Pd5TlSe (P4/mmm)
functional: LDA
density of states within about 0.2 eV of the Fermi level: 0.451 states/eV per atom

matlockite-type BaFI, -2.25% uniaxial strain along [110]
functional: r2SCAN
remark: doubtful: it relaxed to a cell whose proportions differ from the given one's by over 8%
mean electron effective mass: 0.48 m_e

ordered CdS0.5Se0.5 (Pmc21)
functional: SevenNet-0 (machine-learned potential)
volume: 28.0 Å³/atom

hexagonal vanadium disilicide
functional: PBE
volume: 12.8 Å³/atom
measured: volume 12.82 Å³/atom (diffraction)

Ga3RuC4 (Immm)
functional: r2SCAN
calculated band gap: 0.00 eV

MgLa2TiO6 (P21/c), +3% uniaxial strain along [100]
functional: HSE06
calculated band gap: 4.68 eV

MnCoB3 (Cmcm)
functional: PBE
net magnetic moment: 0.36 μB/atom

Lu2Co3Si5 (Ibam)
functional: PBE
lattice constant a: 9.429 Å
lattice constant b: 11.24 Å
lattice constant c: 5.440 Å
density: 7.687 g/cm³
mean distance to the nearest neighbour: 2.380 Å

ordered W0.5Mo0.5Se2, two-dimensional (2D) nanosheet
functional: MACE-MPA-0 (machine-learned potential)
remark: without LO-TO splitting
highest zone-center phonon frequency: 316 cm-1

HfWO5 (Amm2)
functional: r2SCAN
remark: doubtful: the gap is so narrow that the bands may be inverted
mean electron effective mass: 0.31 m_e

CdZnTe2 (R3m), -2.4% biaxial strain in the (0001) plane
functional: PET-OMat-S (machine-learned potential)
energy relative to the unstrained cell: 9.240 meV/atom
mean in-plane stress, positive in tension: -1.923 GPa

Fe2CoPd (Pmmm)
functional: MACE-MPA-0 (machine-learned potential)
shear modulus (Hill average): 48.23 GPa
Young's modulus (Hill average): 132.3 GPa

ScB2Sb3 (P-6m2)
functional: MACE-MPA-0 (machine-learned potential)
remark: doubtful: it includes the strain energy of another functional's geometry
formation energy: 0.40 eV/atom

ordered Sn0.5Ge0.5Se (R-3m)
functional: HSE06
remark: doubtful: the step to a band edge, which was taken from another method's bands, may not hold here
calculated band gap: 0.00 eV

B2 NiMn, -4.5% uniaxial strain along [111], other dimensions held
functional: revPBE
net magnetic moment: 2.20 μB/atom

PbZrO2Se (P4/mmm), at 6 GPa
functional: PBE
calculated band gap: 0.96 eV

ordered Mo0.5W0.5Te2, two-dimensional (2D) nanosheet
functional: r²SCAN+rVV10
ionization energy: 4.95 eV

TaTiN2 (Imm2), +3% biaxial strain in the (010) plane
functional: PET-OMat-S (machine-learned potential)
volume: 10.9 Å³/atom

AsAl2BN4 (Pm)
functional: HSE06
calculated smallest direct gap: 3.345 eV

Fe2Co2PtNi (P4mm)
functional: PBE
largest spin moment on one atom: 2.803 μB

ordered In0.25Ga0.75Se (P3m1)
functional: LDA
formation energy: -0.53 eV/atom

InGa5P3As3 (Pm), +2% uniaxial strain along [001]
functional: GFN1-xTB (tight binding)
volume: 23.6 Å³/atom

Sr3Zr2O7 (I4/mmm)
functional: PBEsol
calculated band gap: 3.18 eV

pyrite-type rhodium ditelluride
functional: PBE
density of states within about 0.4 eV of the Fermi level: 0.642 states/eV per atom

Zr3HfO8 (P-4m2), +1.5% biaxial strain in the (110) plane
functional: SevenNet-0 (machine-learned potential)
volume: 11.9 Å³/atom

SnSi3C2Ge2 (Cm), +2% uniaxial strain along [100], other dimensions held
functional: PBE
density of states within about 0.2 eV of the Fermi level: 0.090 states/eV per atom
energy relative to the unstrained cell: 4.720 meV/atom
uniaxial stress, positive in tension: 4.477 GPa

BiVC2 (R3m)
functional: r²SCAN+rVV10
mean electron effective mass: 0.78 m_e

Zr2SnPtSe8, sheet, on the lattice of Zr2SnPtS8
functional: PBE
mean distance to the nearest neighbour: 2.596 Å
height between the outermost atoms: 3.374 Å
mean distance from the Se site to its 3 nearest neighbours: 2.658 Å

CaRuO2Se (P4/mmm), at 10 GPa
functional: LDA
density of states within about 0.2 eV of the Fermi level: 0.471 states/eV per atom

SrBa2F6 (P-3m1), +2.25% shear strain between [0001] and [11-20]
functional: MACE-MPA-0 (machine-learned potential)
energy relative to the unstrained cell: 0.800 meV/atom
shear stress: 0.582 GPa

HfSi2O6 (C222), +2.4% shear strain between [100] and [001]
functional: PBEsol
mean distance to the nearest neighbour: 1.657 Å
shortest distance from Si to its first shell of neighbours: 1.620 Å
longest distance from Si to its first shell of neighbours: 1.626 Å

ordered W0.5Mo0.5Ru3 (P-6m2), -4.5% biaxial strain in the (11-20) plane, other dimensions held
functional: MACE-MPA-0 (machine-learned potential)
energy relative to the unstrained cell: 171.7 meV/atom
mean in-plane stress, positive in tension: -47.16 GPa